{"compound": "TaPt2", "space_group": "Immm", "system": "at a pressure of 3 GPa", "method": "EAM (force field)", "remark": "doubtful: it relaxed to a cell whose proportions differ from the given one's by over 8%; without LO-TO splitting", "maximum zone-center phonon frequency (no LO-TO splitting) [cm-1]": 147}
{"compound": "Ba2CaWO6", "space_group": "C2/m", "system": "-1% uniaxial strain along [001]", "lab value": "unstrained Ba2CaWO6 (I4/m): highest zone-centre phonon 834 cm⁻¹ (powder, Raman)", "method": "GGA-PBEsol", "remark": "without LO-TO splitting", "maximum zone-center phonon frequency (no LO-TO splitting) [cm-1]": 819}